DFT results

compound & space group & case & theory & remark & result & experimental value \\
\hline
bcc Li & - & at a pressure of 3 GPa & DFT-r2SCAN & - & volume per atom 17.8 Å³/atom & Li (Im-3m) at ambient pressure: volume = 21.61 Å³/atom (293 K, diffraction) \\
clausthalite (PbSe) & - & +4.5% strain along [001], no Poisson relaxation & DFT-PBEsol & - & avg. NN distance r$_{NN}$ 3.048 angstrom; minimum first-shell distance around Pb 3.048 angstrom; maximum distance from Pb to its first-shell neighbors 3.186 angstrom & - \\
BAs & P-6m2, #187 & - & DFT (LDA) & doubtful & reciprocal of the direction-averaged inverse hole effective mass 0.292 m_0 & - \\
Li$_2$CN$_2$ & I4/mmm, #139 & (001)-plane biaxial strain: +3%, cell clamped out of plane & DFT-PBEsol & - & avg. NN distance r$_{NN}$ 1.584 angstrom; minimum first-shell distance around N 1.238 angstrom; maximum distance from N to its first-shell neighbors 1.238 angstrom & - \\